NpCuSbO (P4/nmm) (+3.6% shear strain between [110] and [001]) was studied in DFT-HSE06, where its calculated energy gap equals 0.00 eV.
orthorhombic MgSO (Imm2) was studied in DFT-PBEsol, where its E_form equals -1.26 eV per atom.
Within DFT-PBEsol, a freestanding sheet of SnGeS₃ (biaxially strained in plane by +2%) is found to have an EA of 3.91 eV.
Within PET-OMAD-S (machine-learned potential), monoclinic ordered HfTe₀.₂₅Se₀.₇₅ (C2) (under biaxial strain of -0.8% in the (010) plane) is found to have an average volume per atom of 19.8 Å^3/atom.
Within WC, monoclinic Pt₇Ta (C2/m) is found to have a D(E) averaged from about 0.2 eV below to about 0.2 eV above E_F of 0.756 states/eV per atom.
Within DFT (LDA), tetragonal GaNi₆Co (P4/mmm) (remark: doubtful: it includes the strain energy of another functional's geometry) is found to have an E_form of -0.13 eV per atom.
Within DFT-HSE06, FeGa4 (P4/mmm) is found to have a D(E) averaged from about 0.4 eV below to about 0.4 eV above E_F of 0.340 states/eV per atom, a DOS spin polarization near E_F of 0.88 % and a largest local magnetic moment (spin contribution) of 2.890 Bohr magnetons.
Al5N2P2Sb (R3m) was studied in SevenNet-0 (machine-learned potential), where its E_form equals -0.49 eV per atom.
Within MACE-MPA-0+D3(BJ) (machine-learned potential), tetragonal AlO (aluminum monoxide) (P4₁2₁2) (same cell size and shape as GaO) is found to have a C44 of 49.38 GPa, a Hill-averaged Poisson ratio of 0.296, a longitudinal acoustic velocity (polycrystalline average) of 7.755 km s⁻¹, a polycrystalline shear wave velocity of 4.176 km s⁻¹ and a θ_D^el of 550.5 K.
Within DFT-r2SCAN, tetragonal Cu₂Ag₂Co (I4/mmm) is found to have a magnetic moment of 0.36 μB per atom.
Within DFT-PBEsol, scheelite-type calcium tungstate (remark: doubtful: two programs disagree under PBEsol) is found to have an extinction coefficient κ (λ = 193 nm) of 0.926.
When unstrained AlMo3 (Pm-3n) is measured, the band gap is 0 eV (a metal, no gap). Within DFT-r2SCAN, Cr3Si-type AlMo₃ (ε_[111] = -1%, uniaxial) is found to have a calculated energy gap of 0.00 eV.
Within SCAN+rVV10, La2InTe (Pmmm) is found to have a D(E) averaged from about 0.2 eV below to about 0.2 eV above E_F of 0.785 states/eV per atom, a Fermi velocity averaged over the Fermi surface of 3.552 10⁵ m/s and an energy relative to the Cmcm phase of 83.92 meV/atom.
tetragonal NiMn₄Ta₅ (P4/mmm) (at a pressure of 16 GPa) was studied in PBEsol+DMFT, where its calculated energy gap equals 0.00 eV.
Within DFT-HSE06, Sr2Ca2Bi2Se (I4/mmm) (at 1 GPa) is found to have a cell length a of 5.316 Å, a unit-cell parameter c of 17.34 Å, a ρ of 5.099 g/cm3 and a ⟨d_NN⟩ of 2.970 Å.
Within DFT-HSE06, ZrPt2In (P4/mmm) is found to have a calculated energy gap of 0.00 eV.
Mo2Al3 (I4/mmm) (+2.4% biaxial strain in the (001) plane) was studied in OFR2, where its average volume per atom equals 15.5 Å^3/atom.
Within HSE12s, trigonal Mo₅Nb (P3̄m1) is found to have a calculated energy gap of 0.00 eV.
Within HSEsol, tetragonal ordered W₀.₆₂₅Mo₀.₃₇₅ (P4/mmm) is found to have a calculated energy gap of 0.00 eV.
tetragonal CoTeO (P4/nmm) was studied in PBEsol+DMFT, where its long-time d-shell moment in the paramagnet (maximum over sites) equals 0.786 Bohr magnetons, its highest instantaneous on-site magnetic moment of the d electrons equals 1.643 Bohr magnetons and its quasiparticle mass enhancement factor m*/m_b equals 2.099.
CdMnTe2 (Cm) (+2% biaxial strain in the (001) plane) was studied in SevenNet-0 (machine-learned potential), where its ΔE vs. the undeformed cell equals 4.429 meV/atom and its avg. in-plane stress (+ = tension) equals 1.070 GPa.
When ScCu (Pm-3m) is measured, a = 3.256 Å (CsCl type, 298 K). B2 ScCu (Pm-3m) was studied in DFT-r2SCAN, where its ρ equals 5.292 g/cm3, its ⟨d_NN⟩ equals 2.807 Å, its cell length a equals 3.241 Å and its mean distance d_avg of the 8 nearest atoms from the Cu site equals 2.807 Å.
Within DFT-PBEsol, cubic zinc peroxide (ε_[110] = +3%, uniaxial) is found to have an average volume per atom of 9.7 Å^3/atom.
hexagonal GaNb₄C₂Sb (P6̄m2) (at a pressure of 3 GPa) was studied in DFT (LDA), where its D(E) averaged from about 0.2 eV below to about 0.2 eV above E_F equals 0.379 states/eV per atom.
In experiments on unstrained Ni0.5Pt0.5 (alloy, Fm-3m), the ordered moment is 0.28 μB (for Ni, magnetic diffuse neutron scattering). Within DFT-HSE06, monoclinic PtNi (P2/m) (ε_[001] = +1%, uniaxial) is found to have a D(E) averaged from about 0.4 eV below to about 0.4 eV above E_F of 0.340 states/eV per atom, a DOS spin polarization near E_F of -20.23 % and a largest local magnetic moment (spin contribution) of 1.288 Bohr magnetons.
rhombohedral LuSbO₃ (R3m) was studied in DFT-PBEsol, where its average volume per atom equals 16.5 Å^3/atom.
orthorhombic VBa₂O₃H (Immm) was studied in DFT-PBEsol (remark: doubtful: it relaxed to a cell whose proportions differ from the given one's by over 8%), where its polycrystalline shear wave velocity equals 2.926 km s⁻¹ and its θ_D^el equals 399.1 K.
Within MACE-MPA-0 (machine-learned potential), La3YLu2O9 (P3m1) is found to have an E_form of -3.61 eV per atom.
cubic WHfAg₂O₆ (Fm3̄m) was studied in TASK, where its electron effective mass m* equals 0.51 m_e.
La3Co2NiSn3 (P-62m) was studied in DFT-r2SCAN, where its C33 equals 144.1 GPa, its C44 equals 50.85 GPa, its Hill-averaged Poisson ratio equals 0.295, its longitudinal acoustic velocity (polycrystalline average) equals 4.225 km s⁻¹, its polycrystalline shear wave velocity equals 2.278 km s⁻¹ and its θ_D^el equals 271.4 K.
Within DFT-r2SCAN, tetragonal NiCu₅Cr₂ (I4/mmm) is found to have a D(E) averaged from about 0.2 eV below to about 0.2 eV above E_F of 0.404 states/eV per atom, a DOS spin polarization near E_F of 43.20 % and a largest local magnetic moment (spin contribution) of 3.494 Bohr magnetons.
Within LAK, tetragonal Al₄Ni₂CoZr (P4/mmm) (same cell size and shape as TiCoNi₂Al₄) is found to have a D(E) averaged from about 0.2 eV below to about 0.2 eV above E_F of 0.416 states/eV per atom.